Calculated properties

We ran PBEsol on AuCu3-type UIr₃ (compare: elements) and found that its V0 (PBEsol) is 16.01 Å3/atom, its PBEsol formation energy is -0.578 eV atom⁻¹ and its largest atomic magnetic moment calculated with the PBEsol functional is 0.00 μB. Experiment gives it a volume of 16.45 Å³/atom (diffraction).
We ran r2SCAN on Ti₆VGa₅(001) surface [P2/m] (remark: on (001), O next to Ti, H to Ga and Ti) and found that its r2SCAN activation energy for dissociation of adsorbed H₂O is 0.39 eV and its r2SCAN saddle-point energy for H₂O dissociation is -0.424 eV.
When BaAl₄(110) surface [I4/mmm] is calculated with r2SCAN, the E_vac − EF is 3.46 eV.
We ran PET-MAD, by classical dynamics on ScHf3N4 [Pm-3m] (temperature: 1600) and found that its linear thermal expansivity α averaged over 300–1600 K in MD with a foundation potential is 8.1 10⁻⁶/K.
When In₃AsSe₆ [Pm] is calculated with r2SCAN+rVV10, the volume is 25.1 Å3/atom.
We ran r2SCAN on Ti₄MoIr₃(213) surface [I4/mmm] and found that its E_surf is 2.69 J m-2.
When Ba₃Sb₂S₇ [P1] is calculated with r2SCAN+rVV10, the volume is 30.8 Å3/atom.
We ran r2SCAN on Cu₂HfSn(311) surface [Fm-3m] and found that its E_surf is 1.09 J m-2.
When Pb15TiO17 [Pmm2] is calculated with r2SCAN, the calculated band gap is 1.79 eV.
We ran r2SCAN+rVV10 on Sr₃Sn₄Sb(110) surface [Cmc2₁] and found that its E_vac − EF is 3.38 eV.
When Bi₂₄InGa₇O₄₈ [Cm] is calculated with r2SCANh, the calculated Eg^SOC is 3.05 eV and the D_calc is 8.52 g/cm^3.
When Ra5Nb4O15 [P-3m1] is calculated with r2SCAN, the D_calc is 7.97 g/cm^3, the energy relative to competing phases is -25 meV atom⁻¹ and the cohesive energy per atom is 6.28 eV atom⁻¹.